{"formula": "Fe2MnPd", "sg": "Fm-3m", "xc": "SevenNet-l3i5 (machine-learned potential)", "remark": "without LO-TO splitting", "ω_max(Γ) [cm-1]": 208}
{"formula": "Ca2MgNi4Sn3", "sg": "P-4m2", "xc": "SevenNet-0 (machine-learned potential)", "remark": "without LO-TO splitting", "ω_max(Γ) [cm-1]": 276}
{"formula": "Nd2CuO4", "sg": "I4/mmm", "case": "on the lattice of Dy2CuO4", "xc": "N12", "density of states within about 0.2 eV of the Fermi energy [states/eV per atom]": 1.251, "spin polarisation of the electronic states near the Fermi level [%]": 93.82, "highest spin moment of any atom [μB]": 2.800, "observed": "unstrained Nd2CuO4 (I4/mmm): ordered moment = 1.3 μB (for Nd, 0.4 K, neutron diffraction)"}
{"formula": "AuBe5-type UNi5", "xc": "GAM", "lowest optical-branch frequency at the BZ center (negative for an imaginary mode) [cm-1]": 108.8}